[DFT-LDA] Cd3Se4Zn in R3m, rhombohedral (remark: doubtful: it includes the strain energy of another functional's geometry): heat of formation = -0.54 eV atom⁻¹
[DFT (PBEsol)] Sr4Te3 in R-3m, rhombohedral, +1% axial strain in the [11-20] direction: volume per atom = 39.7 Å3/atom
[DFT-LDA] AsBrTe in P6_3mc, hexagonal (remark: doubtful): static dielectric constant κ = 34.5
[DFT (PBEsol)] GaInS5Te in P1, triclinic (remark: doubtful: it relaxed to a cell whose proportions differ from the given one's by over 8%): volume per atom = 26.2 Å3/atom
[M05-2X] orthorhombic AgCNS in Pnnm, -1% biaxial strain in the (001) plane: computed band gap = 6.06 eV [measured: AgCNS (C2/c): band gap 3.4 eV (powder, nanostructure, diffuse reflectance)]
[DFT (PBEsol)] HRbS in P2_1/m, monoclinic: volume per atom = 25.5 Å3/atom
[PET-OMat-S (machine-learned potential)] F2TeTh in Pmmn, orthorhombic, -2.4% axial strain in the [001] direction: volume per atom = 19.6 Å3/atom
[optB86b-vdW] Cu5Ni in P2/m, monoclinic (remark: doubtful: it includes the strain energy of another functional's geometry): heat of formation = 0.00 eV atom⁻¹